DFT results

Crystal	Space group	Case	experiment	Functional	Remark	Result
SrLaN4	C2	-	-	SCAN+rVV10	doubtful: it includes the strain energy of another functional's geometry	enthalpy of formation -0.93 eV/atom
MgZn2Al3	P2/m	-	-	GGA-PBEsol	-	volume per atom 16.4 Å³ per atom
ordered AlP0.5Sb0.5	R3m	+0.75% [0001] uniaxial strain	-	GGA-PBEsol	-	lowest zone-center optical phonon frequency (negative if imaginary) 42.07 cm-1
Sr3LaY3O9	R3	-	-	DFT-LDA	-	calculated minimum vertical band gap 3.539 eV
Ca4NPTe	Cmcm	in the unit cell of Ca4NAsTe	-	r²SCAN	-	mean distance to the closest neighbouring atom 2.602 angstrom; mean bond length between the P site and its 9 nearest neighbours 3.233 angstrom
KLi2AsS4	I-42m	-	-	DFT-LDA	-	elastic tensor component C33 39.05 GPa; elastic tensor component C44 17.37 GPa; highest Γ-point phonon frequency of the simulation cell 409.9 cm-1; VRH Poisson's ratio 0.278; polycrystalline longitudinal elastic wave velocity vl 4.741 km s⁻¹; polycrystalline transverse sound velocity 2.627 km s⁻¹
barium hexafluorostannate	Fm-3m	+0.8% biaxial strain parallel to (001)	-	GGA-PBEsol	-	strain energy Es 1.069 meV atom⁻¹; average in-plane stress (tensile positive) 0.890 GPa
TiNbRu	I4mm	-	-	r²SCAN	-	density ρ 8.478 g cm⁻³; mean distance to the closest neighbouring atom 2.693 angstrom; lattice parameter along the a axis 3.112 angstrom; c-axis lattice parameter 9.782 angstrom; mean bond length between the Ti site and its 14 nearest neighbours 2.925 angstrom
AgIn2	R-3m	-	-	GGA-PBEsol	-	enthalpy of formation 0.05 eV/atom
Ir5Ni	P4/mmm	+2% biaxial strain parallel to (110)	-	vdW-DF	-	electronic density of states near the Fermi level (within about 0.2 eV) 1.272 states/eV per atom; strain energy Es 15.55 meV atom⁻¹; average in-plane stress (tensile positive) 8.285 GPa
Mg3Ir2ZnSi2	P3m1	-	-	rVV10	-	volume per atom 16.6 Å³ per atom
indium	I4/mmm	+3% biaxial strain parallel to (100)	unstrained In (I4/mmm): plasma energy = 10.9 eV (unrestricted Drude plus two-Lorentz fit)	r²SCAN	-	electronic density of states near the Fermi level (within about 0.2 eV) 0.419 states/eV per atom; mean Fermi speed 15.97 10⁵ m/s; orientationally averaged unscreened plasma frequency 10.39 eV; direction-averaged ρλ 7.449 10⁻¹⁶ Ω m²; average in-plane stress (tensile positive) 1.838 GPa
Ga2AlSb3	Cm	-	-	r²SCAN	-	enthalpy of formation -0.24 eV/atom
TiNb2Mn	Immm	-	-	HSE	-	volume per atom 15.6 Å³ per atom
AgCu4In	F-43m	-	-	GGA-PBEsol	-	lowest zone-center optical phonon frequency (negative if imaginary) 83.60 cm-1; λep 0.326; electronic mean free path ℓ at 300 K 12.78 nm
LiScC	F-43m	-	-	r²SCAN	-	hole eff. mass (directional harmonic avg.) 1.020 mₑ
ordered LaMg0.5Cd0.5	P4/mmm	-	-	HSE	-	bulk modulus K 38 GPa
NbPt	P4/nmm	in the unit cell of WPt	-	r²SCAN	-	phonon contribution to the basal-plane electrical resistivity at 300 K 9.472 μΩ cm; e-ph resistivity at 300 K (I ∥ c) 16.63 μΩ cm; λep 0.360; electronic mean free path ℓ at 300 K 9.976 nm
Fe8Co2GaSn	I4/mmm	-	-	HSE	doubtful: it relaxed to a cell whose proportions differ from the given one's by over 8%	electronic density of states near the Fermi level (within about 0.4 eV) 0.336 states/eV per atom; spin polarization near the Fermi level -32.39 %; maximum site-projected spin moment 3.244 Bohr magnetons
Y2Pt3PdSi2	P3m1	in the unit cell of Y2Pt3PdGa2	-	GGA-PBEsol	-	room-temperature resistivity 20.8 μΩ cm
KRhSe2	R3m	-1.5% biaxial strain parallel to (0001)	-	HSE12	without LO-TO splitting	top zone-centre optical mode 259 cm-1
A15 niobium-germanium	-	+1.5% [110] uniaxial strain	-	r²SCAN+SOC	-	electronic density of states near the Fermi level (within about 0.2 eV) 1.285 states/eV per atom; strain energy Es 0.789 meV atom⁻¹; uniaxial stress (tension positive) 2.083 GPa
Al5C3N	P6_3mc	-0.5% [11-20] uniaxial strain	-	GGA-PBEsol	-	static dielectric constant 15.2
NaAg2Cl3	Immm	-	-	GAM	-	conduction-band effective mass 0.38 mₑ